DFT results

Compound & Symmetry & System & observed & Functional & Computed energy gap [eV] \\
\hline
CsRbH2Cl4 & I422 & (100) surface, 3.6 Å film & - & r²SCAN & 6.0 \\
Al$_5$Ru$_6$Ti & Cmmm & (0 1 0) surface plane, 6.3 Å slab & - & optPBE-vdW & 0.0 \\
Fr2KAlCl6 & Fm-3m & (110) surface, 7.5 Å film & - & N12-SX & 5.2 \\
InCuMg$_4$ & C2/c & (0 1 0) surface plane, 12.4 Å slab & - & HSE & 0.0 \\
GaSbSe$_2$Te & P3m1 & - & - & DFT-LDA & 0.0 \\
alpha-WO$_3$ & P4/ncc & (1 0 1) surface plane, 6.6 Å slab & bulk WO3 (phase not stated): band gap = 2.8 eV (orthorhombic) & HSE & 3.6 \\
Bi$_2$In$_2$CuAg & F222 & (1 1 0) surface plane, 4.8 Å slab & - & HSE & 0.0 \\
Al$_6$Au$_3$Sr$_2$ & P$\bar{6}$2m & (10$\bar{1}$0) surface plane, 6.9 Å slab & - & r²SCAN & 0.0 \\
MnCuGa & P-6m2 & (11-20) surface, 10.2 Å film & - & HSE & 0.0 \\
Cu$_2$Ag$_3$ & I4/mmm & (1 1 0) surface plane, 4.0 Å slab & - & HSE & 0.0 \\
BiKS$_2$ & P$\bar{3}$m1 & (10$\bar{1}$0) surface plane, 7.0 Å slab & bulk BiKS2 (R-3m): band gap = 1.55 eV (powder, diffuse reflectance) & TPSS & 1.9 \\
HgCd$_2$S$_3$ & Imm2 & - & - & HSE12 & 1.8 \\
ordered Hf$_{0.5}$Zr$_{0.5}$TaW$_2$C$_4$ & P$\bar{1}$ & - & - & BEEF-vdW & 0.0 \\
Nb$_3$Hf$_3$B$_4$ & Amm2 & - & - & DFT-LDA & 0.0 \\
MoTiHf$_2$Si$_2$ & P2$_1$/m & (0 1 0) surface plane, 10.5 Å slab & - & HSE & 0.0 \\
Rh2InP & Pmmn & - & - & HSE & 0.0 \\
Al$_2$RhTa & P4/mmm & (1 1 0) surface plane, 4.1 Å slab & - & HSE & 0.0 \\
CuRbH$_2$ & Fd$\bar{3}$m & - & - & HSE & 3.6 \\
Nb$_2$PdTe$_5$Se & Cm & - & - & r²SCAN+rVV10 & 0.0 \\
BaTeS3 & Pnma & - & - & HSE & 2.8 \\
Zr3O2 & R-3c & (10-11) surface, 11.5 Å film & - & HSE & 0.0 \\
Mo$_3$V & - & slab cut parallel to the (010) plane, roughly 9 Å in thickness, corresponding to a {110} face of the cubic parent & - & GGA-PBEsol & 0.0 \\
NbZr$_2$HfN$_4$ & P4/mmm & (1 1 0) surface plane, 6.7 Å slab & - & HSE & 0.0 \\
AlCoTi & P6$_3$/mmc & (10$\bar{1}$0) surface plane, 10.8 Å slab & - & HSE & 0.0 \\